Computed values

PBEsol run on CoBaO2 in Cmme, biaxial ε∥ = -1.5%, (010) plane finished: volume = 13.9 Å³/atom; vs experiment: unstrained CoBaO2 (P3121): volume = 16.62 Å³/atom (diffraction)
r2SCAN+D4 run on AlLuH6 in R-3m, at 2 gigapascals finished: volume = 7.7 Å³/atom
PBEsol run on CuRuMg2 in P4/mmm, biaxial ε∥ = +3%, (110) plane finished: average DOS within approximately ±0.2 eV of the Fermi level = 0.474 states/eV per atom, average vF = 4.267 10⁵ m/s, strain energy Es = 14.31 meV atom⁻¹, average in-plane normal stress (+ tensile, − compressive) = 5.169 GPa
TPSS run on TaZrScO6 in P-31c finished: volume = 12.3 Å³/atom
vdW-DF-C09 run on copper germanium sulfide (Cu2GeS3) in Cm, Cm ordered phase finished: average DOS within approximately ±0.4 eV of the Fermi level = 0.352 states/eV per atom
PBEsol run on Cu2FeSc8 in C2/m finished: average DOS within approximately ±0.4 eV of the Fermi level = 0.854 states/eV per atom
HISS run on HfTa2W8 in C2/m finished: average DOS within approximately ±0.4 eV of the Fermi level = 0.421 states/eV per atom
HSE06@PBE run on ordered Ge0.75Si0.25 in C2/m finished: calculated minimum direct energy gap = 1.066 eV
r2SCAN run on Cr2MoTiN4 in Pmm2, at 4.5 gigapascals finished: volume = 9.3 Å³/atom
PBEsol run on CuPbO2 in Cmmm, in the unit cell of CaCuO2 finished: mean NN distance = 2.023 Å, ⟨dNN⟩ (Pb site, 8-fold coordination) = 2.496 Å
HSE06 run on Cu2Ni7 in P-31m, at 4 gigapascals finished: calculated energy gap = 0.00 eV
r2SCAN+rVV10 run on WMoTi4Se2Te10 in Cm finished: calculated energy gap = 0.00 eV
PET-MAD-S 1.6 (machine-learned potential) run on PdSrAs in P-6m2, in the unit cell of BaPdAs finished: C44 = 17.34 GPa, Poisson's ratio (Voigt–Reuss–Hill average) = 0.311, polycrystalline longitudinal elastic wave velocity vl = 3.759 km s⁻¹, polycrystalline transverse sound velocity = 1.967 km s⁻¹, Debye temperature ΘD from the average sound velocity = 220.7 K
MS0 run on ordered K0.6Na0.4Br in I4/mmm finished: calculated minimum direct energy gap = 4.998 eV
PBEsol run on Heusler Co2MnSi, +2.4% (001) biaxial strain, out-of-plane dimension fixed finished: average DOS within approximately ±0.2 eV of the Fermi level = 0.315 states/eV per atom, average vF = 5.043 10⁵ m/s, spin polarization near the Fermi level = 98.53 %, maximum site-projected spin moment = 2.901 Bohr magnetons, strain energy Es = 19.58 meV atom⁻¹, average in-plane normal stress (+ tensile, − compressive) = 11.50 GPa; vs experiment: unstrained Co2MnSi (L21, Fm-3m): ordered moment = 3.6 μB (for Mn)
r2SCAN run on SrCF in C2/m, biaxial ε∥ = -4.5%, (001) plane finished: volume = 16.8 Å³/atom
GW (G₀W₀@r2SCAN) run on AlSBr in C2/m finished: calculated minimum direct energy gap = 5.767 eV
r2SCAN run on RuMnV4 in P4/mmm, +4.5% [100]/[001] shear strain finished: average DOS within approximately ±0.2 eV of the Fermi level = 0.562 states/eV per atom, strain energy Es = 7.900 meV atom⁻¹, τ = 4.417 GPa
PBEsol+SOC run on SnMnNa2Te4 in P-4 finished: net magnetization = 0.00 μB/atom
HSE06 run on NiK2Br4 in I4/mmm finished: maximum site-projected spin moment = 1.700 Bohr magnetons
PBEsol run on Hf4CO2N in P4/mmm, in the unit cell of Ti4CO2N finished: average DOS within approximately ±0.4 eV of the Fermi level = 0.270 states/eV per atom
r2SCAN run on TaAsSe in P4/nmm finished: volume = 18.7 Å³/atom
rigid-ion Morse (force field) run on lithium metagermanate (Li2GeO3) in Cc finished: volume = 10.9 Å³/atom; vs experiment: Li2GeO3 (Cmc21): volume = 10.66 Å³/atom (diffraction)
HSE06 run on CrIr3 in Pm-3m, +1.5% shear strain between [110] and [001] finished: net magnetization = 0.38 μB/atom
PBEsol run on SrLaO2Br in I4mm (remark: doubtful) finished: hole eff. mass (directional harmonic avg.) = 2.686 m₀
r2SCAN run on K2BaPtO4 in I-4m2, +1% biaxial strain in the (001) plane finished: reflectance (589 nm) = 17.41 %, index of refraction at 589 nm = 1.262, extinction coefficient at 589 nm = 0.998, index of refraction at 193 nm = 2.343, extinction coefficient at 193 nm = 0.708
HSE06+D3(BJ) run on C12H8N2Te4 in P-1, at 2 gigapascals finished: calculated energy gap = 0.00 eV
BEEF-vdW run on V2Pt3 in Immm finished: average DOS within approximately ±0.2 eV of the Fermi level = 0.904 states/eV per atom
MACE-MPA-0 (machine-learned potential) run on Ga2PdCo2IrMn2 in Pmmm finished: volume = 13.4 Å³/atom
rVV10 run on C14H20AuF12N2O2 in P2/c (remark: without LO-TO splitting) finished: maximum zone-center phonon frequency (no LO-TO splitting) = 3365 1/cm
r2SCAN run on GaScY2O6 in R-3 finished: volume = 11.9 Å³/atom
N12-SX run on NiPd2IrSi4 in Pm finished: average DOS within approximately ±0.2 eV of the Fermi level = 0.167 states/eV per atom